Simulation summary

| compound | space group | functional | result | experimental value |
|---|---|---|---|---|
| manganese(III) orthophosphate | C2/c | r2SCAN+U+rVV10 | largest atomic moment 3.35 μB; magnetisation 0.00 T; lead of parallel spins over the best other order -5 meV per magnetic atom | - |
| C4N4S | P-1 | r2SCAN+D4 | net magnetic moment 0.00 μB per atom | - |
| Na5Fe6Ge2As4 | Cm | DFT-r2SCAN | net magnetic moment 0.00 μB per atom | - |
| vanadium(II) oxide | Pbcm | r2SCAN+U | net magnetic moment 0.00 μB per atom | - |
| Nb2Ta3S2 | I4/mmm | DFT-r2SCAN | formation energy -0.67 eV per atom | - |
| BaPtO3 | Pm-3m | DFT-HSE06 | net magnetic moment 0.00 μB per atom | - |
| Zr2Fe11Si6 | R-3m | DFT-r2SCAN | net magnetic moment 0.00 μB per atom | - |
| NiMgN | P4/mmm | DFT-r2SCAN | density 4.69 g/cm³; energy above competing phases 69 meV/atom; cohesive energy 4.16 eV/atom; states at Fermi level 0.34 per eV per atom | - |
| Zr2ScSi3 | Cmcm | DFT-PBE | formation energy -0.90 eV per atom | - |
| ZnKSeF | P4/nmm | r2SCAN+rVV10 | volume 20.8 Å³ per atom | - |
| TcRuI4Cl2 | C2/m | r2SCAN+rVV10 | largest atomic moment 1.82 μB; magnetisation 0.00 T; lead of parallel spins over the best other order -22 meV per magnetic atom | - |
| BeBrF | C2221 | r2SCAN+rVV10 | exfoliation energy 12.3 meV/Å² | - |
| FeRbBr2F | I4/mmm | DFT-r2SCAN | formation energy -1.69 eV per atom | - |
| C10S4Cl4 | P-1 | r2SCAN+D4 | net magnetic moment 0.00 μB per atom | - |
| YAuSi | P63/mmc | DFT-r2SCAN | shear modulus 52 GPa; Young's modulus 135 GPa | - |
| SnU3O | Pm-3m | DFT-PBE | net magnetic moment 1.08 μB per atom | - |
| Lu2BiGaO6 | Cmc21 | DFT-r2SCAN | volume 13.4 Å³ per atom | - |
| CuCsS | Cmcm | HSE06, on the structure from r2SCAN+rVV10 | electronic permittivity in HSE06 3.62 | - |
| LuLiSi2O6 | C2/c | DFT-r2SCAN | net magnetic moment 0.00 μB per atom | - |
| CdPd5Se | P4/mmm | DFT-r2SCAN | net magnetic moment 0.00 μB per atom | - |
| zhangpeishanite (barium chlorofluoride) | - | AFQMC on the volume (with the RPA's size correction and r2SCAN+rVV10's curve) | volume by AFQMC 22.93 Å³ per atom; bulk modulus by AFQMC 51 GPa | volume = 23.56 Å³/atom (diffraction), bulk modulus = 45 GPa (powder, high-pressure X-ray diffraction) |
| OsCr2 | Fd-3m | DFT-PBE | net magnetic moment 0.00 μB per atom | - |
| InV3 | P63/mmc | DFT-PBE | net magnetic moment 0.00 μB per atom | - |
| NaB2CO5 | P1 | DFT-r2SCAN | density 1.77 g/cm³; energy above competing phases 51 meV/atom; cohesive energy 6.05 eV/atom | - |
| CoSeO3·H2O | P-1 | r2SCAN+U | computed least direct gap 3.79 eV | - |
| PtVSi | Pnma | DFT-r2SCAN | volume 14.4 Å³ per atom | - |
| In2Mg2BaN4 | P-3m1 | a learned potential, which relaxed it where DFT didn't | volume, as a learned potential alone relaxes it 15.20 Å³ per atom; formation energy, as a learned potential alone relaxes it -0.482 eV per atom; energy above rivals, as a learned potential alone relaxes it 67 meV per atom | - |
| YCs3F6 | I4/mmm | DFT-HSE06 | net magnetic moment 0.00 μB per atom | - |
| lithium yttrium iodide | R-3 | r2SCAN+rVV10 | volume 32.6 Å³ per atom | - |
| Lu3Tl2AsTe4 | R-3m | DFT-HSE06 | computed least direct gap 1.58 eV | - |
| Mg3CrS4 | I4/mcm | DFT-HSE06 | largest atomic moment 3.49 μB; magnetisation 0.00 T; lead of parallel spins over the best other order -5 meV per magnetic atom | - |
| RuTi4Si3 | I4/mcm | DFT-PBE | net magnetic moment 0.00 μB per atom | - |